Computed values

| Crystal | Symmetry | Case | Method | Remark | Result | expt. |
|---|---|---|---|---|---|---|
| H3SBr | R3m | -3% uniaxial strain along [1-100] | PET-OMat-S+D3(BJ) (machine-learned potential) | - | volume 15.5 Å³/atom | - |
| SrPt3Ga2 | P6/mmm | - | HSE06 | - | wavenumber of the lowest-lying optical phonon at the Brillouin zone centre (negative if imaginary) 48.48 cm^-1 | - |
| In4SbPBi2 | I-4 | +3% biaxial strain in the (001) plane | r2SCAN+rVV10 | - | E_strained − E_unstrained 10.39 meV/atom; mean in-plane stress σ∥ (positive = tensile) 1.601 GPa | - |
| SrCdSi | P63/mmc | on the lattice of SrZnSi | r2SCAN | - | calculated bandgap 0.00 eV | - |
| MnPd2Pb | Fm-3m | - | optPBE-vdW | - | D(E) averaged from about 0.2 eV below to about 0.2 eV above EF 0.552 states/eV per atom; average Fermi velocity 5.632 10⁵ m/s; degree of spin polarisation around EF -3.59 %; largest single-site spin moment (m_max) 4.012 Bohr magnetons | - |
| BeO (beryllium oxide) | P63/m | - | DD-r2SCANH | - | calculated Eg (direct) 10.30 eV | BeO (wurtzite, P63mc): band gap 10.6 eV |
| NiSe2 (nickel diselenide) | P-3m1 | -1.2% biaxial strain in the (0001) plane | HSE06+D3(BJ) | - | wavenumber of the lowest-lying optical phonon at the Brillouin zone centre (negative if imaginary) 149.1 cm^-1 | - |
| Be2CdZnTe4 | I-4 | - | PBEsol | - | direction-averaged n(0) 2.883; optical birefringence (extraordinary minus ordinary) -0.071 | - |
| Au3SbSe4 | I-42m | - | MS-PBEl | - | formation energy 0.08 eV per atom | - |
| InAlPAs | Pmm2 | +1.5% uniaxial strain along [001], other dimensions held | HSE06 | - | mean NN distance 2.494 Å; shortest As–neighbor distance in the first coordination shell 2.476 Å; d_max from As to its first coordination shell 2.621 Å | - |
| Mn3FeB4 | Pm | - | HSE06 | - | calculated bandgap 0.00 eV | - |
| K2LiIrH6 | P-3m1 | - | r2SCAN | - | formation energy -0.53 eV per atom | - |
| Ta6C3N | R3 | - | r2SCAN | - | length of lattice vector a 5.399 Å; unit-cell parameter c 15.04 Å; calculated density 14.91 g/cm3; mean NN distance 2.148 Å | - |
| MgScCu | P-62m | - | r2SCAN+rVV10 | - | D(E) averaged from about 0.2 eV below to about 0.2 eV above EF 0.841 states/eV per atom | - |
| Al3As2Sb | I-4m2 | -4.5% biaxial strain in the (001) plane | DD-r2SCANH | - | calculated Eg (direct) 2.091 eV | - |
| TaW5Rh2 | P-4m2 | - | MACE-MPA-0 (machine-learned potential) | - | bulk modulus B 318 GPa | - |
| KNaMg2As2 | P4mm | - | PBEsol | - | formation energy -0.64 eV per atom | - |
| Ge5Sn3 | P-4m2 | - | LDA | - | calculated bandgap 0.00 eV | - |
| Nb2CuCS2 | P3m1 | at 7.5 GPa | r2SCAN | - | relative change in volume ΔV/V0 -4.090 % | - |
| MgVBr4 | P2/m | - | vdW-DF-cx | - | largest single-site spin moment (m_max) 2.616 Bohr magnetons | - |
| Nb6TaAl | Cmmm | - | PBEsol | - | volume 17.3 Å³/atom | - |
| Mg5S4Te | I-4m2 | +2.25% biaxial strain in the (001) plane, other dimensions held | PBEsol | - | wavenumber of the lowest-lying optical phonon at the Brillouin zone centre (negative if imaginary) 52.86 cm^-1 | - |
| MgZnO2 | I-42d | - | r2SCAN | - | calculated density 4.279 g/cm3; mean NN distance 1.968 Å; length of lattice vector a 4.541 Å; unit-cell parameter c 9.161 Å; mean distance d_avg of the 4 nearest atoms from the Mg site 1.965 Å | - |
| MgHg2SSe2 | P3m1 | - | LDA | - | calculated bandgap 0.00 eV | - |
| Ag2SnPbBr6 | Cm | - | r2SCAN | - | volume 36.8 Å³/atom | - |
| In3PAs2 | I4/mmm | - | TM | doubtful: it includes the strain energy of another functional's geometry | formation energy -0.06 eV per atom | - |
| Ti3Ru | Immm | - | RPA@r2SCAN | - | formation energy -0.37 eV per atom | - |
| MgCd3Hg2Te6 | P3m1 | +2.4% uniaxial strain along [1-100] | MACE-MPA-0 (machine-learned potential) | - | E_strained − E_unstrained 2.333 meV/atom; uniaxial tensile stress (negative in compression) 0.884 GPa | - |
| NaLiRaSnSe4 | I-4 | - | HSE06 | - | calculated bandgap 2.90 eV | - |
| Cs2PtF2Br2 | Pmm2 | - | SevenNet-0 (machine-learned potential) | - | wavenumber of the lowest-lying optical phonon at the Brillouin zone centre (negative if imaginary) 32.41 cm^-1 | - |
| rhombohedral aluminum carbide | - | +1.8% shear strain between [0001] and [11-20] | r2SCAN | - | wavenumber of the lowest-lying optical phonon at the Brillouin zone centre (negative if imaginary) 177.5 cm^-1; direction-averaged optical dielectric constant 7.245; direction-averaged n(0) 2.692 | unstrained Al4C3 (hexagonal, R-3m): refractive index 2.7 (at 589 nm) |
| MgCd2Zn2S5 | R3m | - | PBEsol | - | volume 22.0 Å³/atom | - |